DFT-PBE run on M'-LuTaO4 [P2/c] (remark: doubtful: it includes the strain energy of another functional's geometry) finished: ΔE (vs. Pc phase) = -26.97 meV per atom
HSE06@PBE run on AlB5N6 [P-62m] finished: calculated band gap = 5.24 eV
DFT-PBEsol run on perovskite-type rubidium niobate [Amm2], uniaxial strain ε = -1.2% along [001] (remark: doubtful) finished: calculated band gap = 2.05 eV
PBE+U run on Cr6MoO12 [R-3] finished: magnetization M = 0.95 μB per atom
DFT-PBEsol run on delafossite copper aluminum dioxide [R-3m], biaxially strained by +1.6% in the (0001) plane (remark: doubtful) finished: hole eff. mass (directional harmonic avg.) = 2.789 m₀ [experimental value: unstrained CuAlO2 (delafossite 3R, R-3m): hole mass = 0.9 m_e (single crystal, in the basal plane, 300 K, ARPES)]
DFT-PBEsol run on RuFeAl2 [P4/mmm], at 2 GPa (remark: doubtful) finished: maximum atom-resolved spin moment = 0.847 μB
DFT-r2SCAN run on α-titanium [P63/mmc] finished: aggregate compressional wave velocity V_P = 6.390 km/s, polycrystalline shear wave velocity = 3.376 km/s, Debye temperature from elastic constants = 434.4 K [experimental value: longitudinal speed of sound = 6070 m/s (298 K), transverse speed of sound = 3.125 km/s (polycrystal, 295 K), Debye temperature = 420 K (low-temperature value)]
LDA (VWN) run on MgO2Zn [Cmmm], biaxially strained by +1.6% in the (001) plane finished: calculated smallest valence-to-conduction band gap at the same k-point = 1.902 eV [experimental value: MgO2Zn (alloy, P63mc): band gap = 4.5 eV (film)]
HSE03 run on As2In5NP2 [R3m] finished: calculated band gap = 0.00 eV
PET-OMat-S (machine-learned potential) run on HgS4SnZn [I-4] finished: lowest ω_opt(Γ) (< 0 if imaginary) = 47.95 cm^-1
Tersoff (force field) run on zinc-blende gallium mononitride [F-43m], uniaxial strain ε = +2.4% along [001] finished: lowest ω_opt(Γ) (< 0 if imaginary) = 778.0 cm^-1
DFT-PBE run on lanthanum orthoarsenate [Cmc21], constrained to the LaTaO4 lattice finished: calculated band gap = 2.36 eV
SevenNet-l3i5 (machine-learned potential) run on Pt3NiGe2Si2 [Pm] finished: formation enthalpy = -0.53 eV per atom
MACE-MPA-0 (machine-learned potential) run on Ag6Mo [Fm-3m], uniaxial strain ε = -0.5% along [111] finished: elastic strain energy = 0.168 meV per atom, stress along the uniaxial loading direction (positive for tension) = -0.549 GPa
DFT-PBE run on Li2TaNbO6 [P4/m] finished: hole eff. mass (directional harmonic avg.) = 1.792 m₀
DFT-PBEsol run on Ag3C3Ga2In [P-62m] finished: cell volume per atom = 15.8 Å^3/atom
MACE-MPA-0 (machine-learned potential) run on O6PbSnSr2 [C2/m] (remark: without LO-TO splitting) finished: ω_max(Γ) = 650 cm^-1
DFT-PBE run on Mo [Im-3m] finished: a-axis length = 3.160 Å, mass density = 10.10 g/cm3, ⟨d_NN⟩ = 2.737 Å [experimental value: a = 3.15 Å, density = 10.2 g/cm³ (bcc, 298 K)]
DFT (LDA) run on FeHSe2 [Cmcm] (remark: doubtful) finished: cell volume per atom = 15.8 Å^3/atom
MS2 run on SnCdSe2 [P4/mmm], +1.2% uniaxial strain along [001] finished: electronic density of states near the Fermi level (within about 0.2 eV) = 0.193 states/eV per atom, elastic strain energy = 1.275 meV per atom, stress along the uniaxial loading direction (positive for tension) = 1.385 GPa
DFT-HSE06 run on SSe3SiSn, two-dimensional crystal, both in-plane lattice constants changed by +2.4% (remark: doubtful) finished: ionization energy = 6.34 eV
DFT-PBE run on dipotassium sodium aluminum hexafluoride [Fm-3m] finished: electron effective mass = 0.54 m₀
DFT-PBE run on GeHfO8Zr2 [P-4m2] finished: formation enthalpy = -2.86 eV per atom
GFN1-xTB (tight binding) run on GeSi [Imm2], uniaxial strain ε = +0.8% along [100] finished: elastic strain energy = 0.482 meV per atom, stress along the uniaxial loading direction (positive for tension) = 0.832 GPa
DFT-PBE run on Mg4SeTe3 [P3m1] finished: hole eff. mass (directional harmonic avg.) = 0.515 m₀
r2SCAN+D3(BJ) run on InTe [P63/mmc] finished: C33 = 33.73 GPa, C44 = 7.69 GPa, polycrystalline Poisson's ratio ν (Hill average) = 0.264
DFT-PBE run on Co21Mn2Ti5 [P-3m1] finished: formation enthalpy = -0.14 eV per atom
DFT-PBEsol run on PdPt3 [R-3m] finished: electronic density of states near the Fermi level (within about 0.2 eV) = 1.805 states/eV per atom, average Fermi velocity = 3.702 10⁵ m/s
MACE-MPA-0 (machine-learned potential) run on CoMnP [Pnma], biaxially strained by -0.75% in the (001) plane finished: elastic strain energy = 1.127 meV per atom, ⟨σ_∥⟩ (tension positive) = -2.143 GPa
DFT-r2SCAN run on WRu2 [P-3m1] finished: electronic density of states near the Fermi level (within about 0.2 eV) = 0.875 states/eV per atom, average Fermi velocity = 3.989 10⁵ m/s, VRH shear modulus G = 99.42 GPa, Young's modulus E in the Hill approximation = 269.3 GPa, C11 = 535.8 GPa, C12 = 265.9 GPa
DFT-r2SCAN run on BrIn2P [P-6m2], constrained to the In2PCl lattice finished: calculated smallest valence-to-conduction band gap at the same k-point = 0.758 eV
r2SCAN+D3(BJ) run on Sc6Se2Te7 [C2/m] finished: average nearest-neighbor distance at the 6-coordinate Sc site = 2.899 Å